Calculated properties

crystal & symmetry & system & functional & atomic volume [Å3/atom] & measured \\
\hline
bct Sn & I4/mmm, tetragonal & uniaxial strain ε = -2.4% along [100] & SCAN & 26.6 & unstrained Sn (I4/mmm): volume 29.51 Å³/atom (diffraction) \\
TiZrBa2O6 & P4/mmm, tetragonal & uniaxial strain ε = -1% along [001] & PBEsol & 13.5 & - \\
Si2GeSn & P-4m2, tetragonal & (001) biaxial strain, ε = +1% & GFN1-xTB (tight binding) & 25.1 & - \\
SnGe3Si2N8 & Pm, monoclinic & - & PBEsol & 12.3 & - \\
CuAu-ordered GaAlAs2 & - & - & PBE & 23.6 & - \\
inverse spinel SnCd2O4 & Imma, orthorhombic & - & r2SCAN & 14.1 & SnCd2O4 (Pbam): volume 12.51 Å³/atom (diffraction) \\
Ga6InSb7 & Imm2, orthorhombic & uniaxial strain ε = +1.5% along [010] & MACE-MPA-0 (machine-learned potential) & 30.9 & - \\
Te2MoO9 & Cmmm, orthorhombic & - & CHGNet 0.3.0 (machine-learned potential) & 15.2 & - \\
InAs & Cmcm, orthorhombic & - & PBE+D3 & 24.1 & InAs (F-43m): volume 27.79 Å³/atom (diffraction) \\
PdPt3Ge2Si2 & Pm, monoclinic & - & r2SCAN & 15.7 & - \\
double perovskite NbScBa2O6 & - & - & PBEsol & 13.7 & - \\
SnZnO3 & C2/m, monoclinic & - & r2SCAN & 12.2 & - \\